GGA-PBEsol run on SnInCu in P2/m, no. 10 finished: average nearest-neighbor distance = 2.783 Å, cell length a = 6.450 Å, unit-cell edge length b = 3.012 Å, unit-cell edge length c = 6.505 Å, ⟨d⟩ from the Cu site to its 11 NNs = 2.852 Å
PET-MAD-S 1.6 (machine-learned potential) run on InSb in I41/amd finished: volume per atom = 27.1 Å³/atom [experiment: InSb (F-43m): volume 33.98 Å³/atom (diffraction)]
PET-OMat-S (machine-learned potential) run on In4P2AsSb in P3m1, no. 156 finished: formation enthalpy = -0.16 eV per atom
r2SCAN+rVV10 run on PtB2O4 in C2/c, no. 15 finished: volume per atom = 8.9 Å³/atom
vdW-DF3-opt1 run on CdSbP in I2_12_12_1, no. 24, constrained to the CdAsP lattice (remark: doubtful: the gap is so narrow that the bands may be crossed or inverted) finished: calculated lowest direct band-gap energy E_dir = 0.885 eV
DD-r2SCANH run on InS in R3m, no. 160 finished: calculated energy gap = 2.06 eV [experiment: InS (orthorhombic, Pnnm): band gap 2.07 eV (4.2 K)]
r2SCAN+rVV10 run on Ti3MoCuNi in I4/mmm, +1% biaxial strain in the (110) plane finished: electronic DOS in a window of about ±0.4 eV centered on the Fermi energy = 1.049 states/eV per atom, elastic strain energy = 1.459 meV per atom, avg. in-plane stress (+ = tension) = 1.865 GPa
HSE run on PbRhTiLi in F-43m, no. 216 finished: calculated energy gap = 1.44 eV
GGA-PBEsol run on zincblende AlAs, -0.75% biaxial strain parallel to (001) finished: calculated lowest direct band-gap energy E_dir = 1.928 eV [experiment: unstrained AlAs (F-43m): smallest direct gap 3.02 eV (298 K, at zone centre)]
r²SCAN run on Zn7Pd in Fm-3m, no. 225 finished: electronic DOS in a window of about ±0.2 eV centered on the Fermi energy = 0.220 states/eV per atom
r²SCAN run on AlBN2 in P-4m2, no. 115 (remark: without LO-TO splitting) finished: highest phonon wavenumber at q = 0 (without LO–TO splitting) = 953 cm^-1
MACE-MPA-0+D3(BJ) (machine-learned potential) run on Sc4GeO8 in C2/m, no. 12 finished: compression modulus = 118 GPa